We ran rev-vdW-DF2 on Sb2S2Se in R3m and found that its bulk modulus is 38 GPa.
We ran SevenNet-0 (machine-learned potential) on Nb6GaPt in Pm-3 and found that its bulk modulus is 177 GPa.
We ran PBEsol on Ca2MgCu2 in Immm and found that its bulk modulus is 43 GPa.
We ran PET-OMat-S (machine-learned potential) on Y4Cu2ZnGa in R-3m and found that its bulk modulus is 63 GPa.
We ran PET-OMat-S (machine-learned potential) on ordered Hg0.5Zn0.5S0.5Se0.5 in P63mc and found that its bulk modulus is 52 GPa.
We ran PBEsol on YZrSbO6 in P312 and found that its bulk modulus is 150 GPa.
When PtAgIr6 in P4/mmm is calculated with SevenNet-0 (machine-learned potential), the bulk modulus is 313 GPa.
We ran r2SCAN on TaRhCu4 in F-43m and found that its bulk modulus is 217 GPa.
We ran r2SCAN+D3(BJ) on C30H12S4 in P-1 and found that its bulk modulus is 8 GPa.
We ran HSE06 on Ti2AuNiCu2In2 in P-4m2 and found that its bulk modulus is 140 GPa.
We ran MACE-MPA-0 (machine-learned potential) on V2TiZr2N5 in R3m and found that its bulk modulus is 231 GPa.
We ran MEAM (force field) on Fe3Mn2 in I4/mmm and found that its bulk modulus is 156 GPa. As measured, Fe3Mn2 (alloy, Fm-3m) has a bulk modulus of 123 GPa (293 K, ultrasonic pulse-echo overlap).
When Cr2Pd3Ir3 in Fmmm is calculated with PET-OMat-S (machine-learned potential), the bulk modulus is 215 GPa.
When ordered AlP0.2As0.6Sb0.2 in Imm2 (on the lattice of Ga5PAs3Sb) is calculated with r2SCAN, the bulk modulus is 77 GPa.
When CaMnF6 in R-3 is calculated with PET-OMat-S+D3(BJ) (machine-learned potential), the bulk modulus is 19 GPa.
We ran MACE-MPA-0 (machine-learned potential) on Ni8Ag in I4/mmm and found that its bulk modulus is 182 GPa.